Computed values

SrMg2Zn2 (I4/mmm) by r2SCAN+rVV10 => mean atomic volume 23.7 Å³ per atom
InAg2ScO4 (P-3m1, no. 164) by hybrid DFT (HSE06) => mean atomic volume 14.3 Å³ per atom
Sn2Rh (I4/mcm, no. 140) by PET-OMat-S (machine-learned potential) => mean atomic volume 20.2 Å³ per atom; vs experiment: volume 19.37 Å³/atom (diffraction)
NbSr4Sb3O14 (Cm, no. 8) by DFT-PBEsol => mean atomic volume 14.0 Å³ per atom
RhRu3 (Imm2, no. 44) by DFT-PBEsol => mean atomic volume 13.4 Å³ per atom
Li2SiO3 (Cmc2_1, no. 36) by SevenNet-0 (machine-learned potential) => mean atomic volume 10.2 Å³ per atom; vs experiment: volume 9.83 Å³/atom (298 K, diffraction)
RhMnP (Pnma, no. 62) by DFT (r2SCAN) => mean atomic volume 13.4 Å³ per atom
KO (Cmce, no. 64) by DFT (r2SCAN) => mean atomic volume 18.8 Å³ per atom; vs experiment: volume 19.10 Å³/atom (diffraction)
corundum-type In2O3 by hybrid DFT (HSE06) => mean atomic volume 12.7 Å³ per atom; vs experiment: volume 12.61 Å³/atom (diffraction)
SnSrO3 (R-3c, no. 167) by MS-B86bl => mean atomic volume 13.7 Å³ per atom; vs experiment: SnSrO3 (Pnma): volume 13.13 Å³/atom (diffraction)
SnZnPSb (Cc, no. 9) by B1WC => mean atomic volume 26.0 Å³ per atom
ordered CdSe0.8Te0.2 (I-4, no. 82) by r2SCAN+D3(BJ) => mean atomic volume 29.5 Å³ per atom
Zn5Sc4Sr (P4/mmm, no. 123) by SevenNet-0 (machine-learned potential) => mean atomic volume 20.9 Å³ per atom
RhAsP (P2_1/c, no. 14) by hybrid DFT (HSE06) => mean atomic volume 15.9 Å³ per atom
TaHfVC3 (I4mm, no. 107) by r2SCAN+rVV10 => mean atomic volume 10.9 Å³ per atom
ReNaKRbO4 (I-4, no. 82) by DFT (LDA) => mean atomic volume 16.7 Å³ per atom
Hf2Pt2GaBi (I-42d) by r2SCAN+D3(BJ)-ATM => mean atomic volume 20.9 Å³ per atom
NiPt2Ti2ZrGe3 (Cm, no. 8) by DFT-PBEsol => mean atomic volume 17.1 Å³ per atom
LiNbO3-type SnZnO3 (R3c, no. 161) by PET-MAD-S 1.6 (machine-learned potential) => mean atomic volume 11.3 Å³ per atom
AgTiZr (P4/nmm, no. 129) by hybrid DFT (HSE06) => mean atomic volume 19.2 Å³ per atom
AgSb3Te4 (I4/mmm, no. 139) by MACE-MPA-0 (machine-learned potential) => mean atomic volume 30.5 Å³ per atom
Ag4TeSe2S3 (C2/m, no. 12) by PET-OMat-S (machine-learned potential) => mean atomic volume 20.7 Å³ per atom
Pt3Fe2W (P4/mmm, no. 123) by DFT (r2SCAN) => mean atomic volume 14.4 Å³ per atom
HAlTeO5 (C2/c, no. 15) by SCAN+rVV10 => mean atomic volume 11.3 Å³ per atom
Cu2BeSiSe4 (Amm2, no. 38) by PET-OMAD-S (machine-learned potential) => mean atomic volume 19.4 Å³ per atom
FeV2S4 (Pm, no. 6) by PET-OMat-S (machine-learned potential) => mean atomic volume 16.3 Å³ per atom
CuPbTe2 (P4/nmm, no. 129) by MACE-MPA-0 (machine-learned potential) => mean atomic volume 30.3 Å³ per atom
Ag2Sb2SeS5 (Cm) by DFT-PBEsol => mean atomic volume 24.0 Å³ per atom
H3GaNF3 (Aem2, no. 39) by DFT (r2SCAN) => mean atomic volume 8.9 Å³ per atom; vs experiment: volume 9.14 Å³/atom (diffraction)
In3NiPt2La3 (P-62m, no. 189) by PET-OMat-S (machine-learned potential) => mean atomic volume 23.8 Å³ per atom
NbK3O2SeS (Cm, no. 8) by DFT (r2SCAN) => mean atomic volume 28.2 Å³ per atom
Pt4NiAl4Co (Amm2) by PET-OMat-S (machine-learned potential) => mean atomic volume 13.9 Å³ per atom